compound; space group; case; theory; remark; result; measured
Al11InO17; P6_3/mmc; biaxial ε∥ = +2%, (10-10) plane; PET-OMat-S (machine-learned potential); -; "energy difference ΔE with respect to the unstrained lattice 7.756 meV per atom; ⟨σ∥⟩ (tension positive) 5.526 GPa"; -
Co3Sb; Pm-3m; -; PBEsol; -; bulk modulus K 225 GPa; -
ZnO; P3m1; -; LDA; -; theoretical electronic band gap 0.89 eV; ZnO (hexagonal): band gap 3.2 eV (300 K, direct)
TiSrH4; R-3m; under 4 GPa pressure; HSE06; without LO-TO splitting; ω_max(Γ) 1611 1/cm; -
In4Ga3As4Sb3; R3m; biaxial ε∥ = +2%, (0001) plane; PBEsol; -; "energy difference ΔE with respect to the unstrained lattice 7.714 meV per atom; ⟨σ∥⟩ (tension positive) 2.153 GPa"; -
CdCu2GeSe2Te2; P1; P1 configuration, 50% heteroatomic pairs; PET-MAD-S 1.6 (machine-learned potential); -; "modulus of rigidity (Hill average) 16.25 GPa; E_VRH 44.13 GPa; highest Gamma-point phonon wavenumber of the calculated cell 234.6 1/cm; ΔE vs. C2 order 66.04 meV per atom; Poisson's ratio from the Hill-averaged bulk and shear moduli 0.357; speed of sound (longitudinal, polycrystalline) 3.564 km/s"; -
Ir2Co3Si5; C2/m; +1.6% strain along [100], no Poisson relaxation; r2SCAN; -; "DOS within ~0.2 eV of EF 0.483 states/eV per atom; energy difference ΔE with respect to the unstrained lattice 2.496 meV per atom; uniaxial stress (+ tensile, − compressive) 4.166 GPa"; -
carbon tetraiodide; I-42m; +1.6% strain along [110], no Poisson relaxation; B3LYP; -; theoretical minimum direct energy gap 2.398 eV; -
Na2O; I41/amd; -; r2SCAN; -; volume per atom 15.2 Å^3/atom; Na2O (Fm-3m): volume 14.25 Å³/atom (diffraction)
CoFePBr; Pmm2; -; rev-vdW-DF2; -; formation enthalpy -0.11 eV/atom; -
γ-nitrogen; -; under 4 GPa pressure; rVV10; -; average electron effective mass 0.90 m_e; -
NbHfO4; I-4m2; -; SevenNet-l3i5 (machine-learned potential); -; volume per atom 14.0 Å^3/atom; -